First-principles data

PBEsol predicts that Pb3PSb [#25] has a theoretical density of 7.609 g/cm³, a ⟨dNN⟩ of 2.927 angstrom, an a-axis lattice constant of 4.482 angstrom, a unit-cell parameter b of 5.577 angstrom, a lattice constant c of 6.760 angstrom and a Pb-site bond distance averaged over the first neighbor shell of 3.215 angstrom. MACE-MPA-0 (machine-learned potential) predicts that SnGeO2S2 [#65] has a volume per atom of 16 Å³/atom. PBEsol gives hcp Sc [P63/mmc] an average DOS within approximately ±0.2 eV of the Fermi level of 1.941 states/eV per atom, a direction-averaged Drude plasma frequency of 3.944 eV, an unscreened plasma energy in the basal plane of 3.217 eV, an intraband plasma energy for polarisation parallel to the c axis of 5.095 eV, a mean ρ0 × λ over crystal directions of 8.708 10⁻¹⁶ Ω m² and an in-plane ρλ product of 13.62 10⁻¹⁶ Ω m². PBE predicts that SrCaCu2Sb2 [P-3m1] (+2% uniaxial strain along [0001], other dimensions held) has a ⟨dNN⟩ of 2.863 angstrom, a shortest bond length from Ca to its first coordination sphere of 3.296 angstrom and a largest Ca–ligand distance in the first coordination shell of 3.338 angstrom. LDA gives L12 Fe3Ga an average DOS within approximately ±0.2 eV of the Fermi level of 0.644 states/eV per atom, a Fermi-surface average of vF of 2.549 10⁵ m/s, a spin polarisation in the vicinity of the Fermi level of 3.18 % and a largest atomic spin magnetic moment of 2.196 μ_B. When Fe3Ga (Fm-3m) is measured, the ordered moment is 1.7 μB (for Fe). PBE predicts that marcasite-type FeSe2 [Pnnm] has a volume per atom of 17 Å³/atom. When it is measured, the volume is 16.51 Å³/atom (148 K, diffraction). PBE+D3(BJ)-ATM predicts that 3C-aluminium nitride (-2% (111) biaxial strain) has a lowest optical-branch frequency at the BZ center (negative for an imaginary mode) of 674.7 1/cm. HSE06@PBE gives ordered Ge0.75Si0.25O2 [#5] (+2% (001) biaxial strain) a calculated bandgap energy of 5.7 eV. LDA gives CuPbBi2 [#123] a ΔEf of 0.2 eV/atom. WC gives BaSr2Hf3O9 [#65] an electron effective mass m* of 0.46 m0. PBEsol predicts that ordered Ge0.5Si0.5C [#186] has a calculated bandgap energy of 2.2 eV. PBEsol predicts that Ge2SiC [#25] (at 9 GPa) has a largest C–ligand distance in the first coordination shell of 1.980 angstrom and a volume strain εV of -7.152 %.